Computed values

Crystal	Space group	System	Theory	Result	measured
ScIBr2	C2/m	-	TASK	TASK-calculated energy separation between the lowest direct gap and the fundamental gap 0.15 eV	-
ordered Mg0.125Cd0.875O	Fm-3m, no. 225	-	HSE06 hybrid DFT	calculated band gap with SOC 1.08 eV; D_calc 7.72 g/cc; formation energy with respect to competing phases 37 meV/atom	-
Ba2CuO3	Immm, no. 71	-	r2SCAN+U	volume 17.1 Å3/atom	-
Ba3Mg8V(PO4)8	P-3, no. 147	-	r2SCAN0	calculated Eg 4.70 eV	-
ScPtIn	P-62m, no. 189	-	r2SCAN+rVV10	elongation of the equilibrium crystal habit 1; particle flatness (Wulff model) 1.16; proportion of the equilibrium particle surface occupied by the dominant facet type 41 %; weighted surface energy of the Wulff shape 1.57 J/m^2; formation energy ΔEf for a 5 nm crystallite -0.789 eV per atom; equilibrium crystal shape (ECS) sphericity Ψ 0.97	-
ZrTaC	Pnma, no. 62	-	r2SCAN meta-GGA	modulus of rigidity 125 GPa; elastic modulus (E) 309 GPa	-
Sr24Hf6O35Se	P1, no. 1	(120) surface	r2SCAN meta-GGA	surface energy 0.79 J/m^2	-
YMoB4	Pbam	(041) surface	the study of adsorption in HSE06+D4 (starting from r2SCAN's structures)	energy change on oxygen adsorption using the HSE06 hybrid functional with Grimme's D4 dispersion -1.87 eV; energy change on sulfur adsorption using the HSE06 hybrid functional with Grimme's D4 dispersion -2.84 eV; HSE06-D4 adsorption energy of O relative to that of S 0.968 eV	-
AgMg2AlSe4	Pmn21, no. 31	-	r2SCAN+rVV10	D_calc 4.11 g/cc; formation energy with respect to competing phases 10 meV/atom; cohesive energy per atom 3.75 eV per atom	-
AgScSe2	R3m, no. 160	neutral missing Ag atom (V(Ag))	r2SCAN meta-GGA	net magnetic moment of the vacancy supercell relative to the pristine supercell 0.00 Bohr magnetons	-
Sc2CSe	R-3m	-	HSE06 hybrid DFT	ΔHf -1.34 eV per atom	-
Ho3P2Se	P-3m1	-	r2SCAN meta-GGA	ΔHf -2.01 eV per atom	-
wurtzite InP	P63mc, no. 186	interstitial Hg (Hg(i))	the study of a defect (r2SCAN+rVV10, against HSE06's band edges)	defect formation energy at mid-gap under the most favorable growth conditions 2.38 eV; interstitial formation energy at mid-gap (elemental reference) 2.38 eV	-
Ge2AsS2	C2/m	-	r2SCAN+D4	ΔHf -0.08 eV per atom	-
ordered Bi2Te1.5S1.5	R3m, no. 160	-	r2SCAN+rVV10	calculated minimum direct band gap 0.54 eV	Bi2Te1.5S1.5 (alloy, R-3m): band gap 0.2 eV (ARPES at 10-80 K)
Zr2Ni3Rh3	Pmmm, no. 47	-	r2SCAN meta-GGA	magnetization M 0.23 Bohr magnetons per atom	-